Calculated properties

[r2SCAN meta-GGA] Pt4Pd3NiSi8 in Pm, +1% isotropic strain within the (001) plane: average DOS within approximately ±0.4 eV of the Fermi level = 0.259 states/eV per atom, ⟨σ_∥⟩ (tension positive) = 2.933 GPa
[WC] CuPtMn2 in F-43m (remark: not the ground state): mean Fermi velocity ⟨v_F⟩ = 2.539 10⁵ m/s, largest on-site spin moment = 3.564 μB
[PBEsol+SOC] Ta in Im-3m: average DOS within approximately ±0.2 eV of the Fermi level = 1.360 states/eV per atom, mean Fermi velocity ⟨v_F⟩ = 5.951 10⁵ m/s
[GFN1-xTB (tight binding)] SnSi5C6 in R3, +1.6% isotropic strain within the (0001) plane: conduction-band effective mass = 0.63 m0
[GGA-PBE] ScVPSb in P63mc, +1.12% shear strain between [0001] and [11-20]: average nearest-neighbor distance = 2.513 Å, minimum first-shell coordination distance d_min of V = 2.378 Å, distance from V to its farthest first-shell neighbor = 2.391 Å
[GGA-PBEsol] MoCoSi in F-43m: bulk modulus = 223 GPa
[GGA-PBE] pyrochlore Y2Hf2O7, +2% strain along [001], no Poisson relaxation: computed E_g = 3.2 eV
[r2SCAN meta-GGA] Ti2VWSi8 in C222, -2% isotropic strain within the (001) plane: lattice parameter along the a axis = 7.996 Å, unit cell dimension b = 8.306 Å, lattice parameter c = 4.692 Å, density ρ = 5.917 g/cm3, average nearest-neighbor distance = 2.459 Å, minimum first-shell coordination distance d_min of W = 2.533 Å
[DFT-LDA] h-BN in P63/mmc: computed smallest direct gap = 3.397 eV; vs experimental value: BN (hexagonal (layered), P63/mmc): smallest direct gap 6.42 eV (film, 300 K, photocurrent excitation spectroscopy)
[AM05] Mo2ReS6, sheet: computed E_g = 0.0 eV
[GGA-PBEsol] SnPbZrTiO6 in Imm2, ε_biax = +2.4% in the (001) plane, all other strains zero (remark: doubtful): conduction-band effective mass = 0.97 m0
[PET-MAD-S 1.6 (machine-learned potential)] Ti3V2N5 in Immm: formation enthalpy = -1.7 eV per atom
[GGA-PBEsol] W2ReO9 in P-3m1, ε_biax = +2.4% in the (0001) plane, all other strains zero: average DOS within approximately ±0.4 eV of the Fermi level = 0.148 states/eV per atom, ⟨σ_∥⟩ (tension positive) = 11.77 GPa
[GGA-PBEsol] SrCaNCl in R3m (remark: doubtful): harmonic mean of the directional hole effective masses = 2.366 m0
[GGA-PBE] Co3Ir in Pmm2, +2% isotropic strain within the (001) plane: distance from Co to its farthest first-shell neighbor = 2.662 Å, out-of-plane strain ε_⊥ for the (001) orientation = -1.424 %
[SCAN] Ti3Se2O4 in C2 (remark: doubtful: it includes the strain energy of another functional's geometry): formation enthalpy = -2.5 eV per atom